Measurements on PbHfO3 (perovskite, Pbam) at ambient pressure find a band gap of 3.4 eV (optical measurement). According to HSEsol, cubic lead hafnate (at p = 5 GPa) has a theoretical bandgap energy of 3.45 eV.
According to GGA-PBEsol, Al1 N2 Y1 (R-3m, rhombohedral) has a C13 of 96.98 GPa, a C33 of 412.6 GPa and a C44 of 114.1 GPa.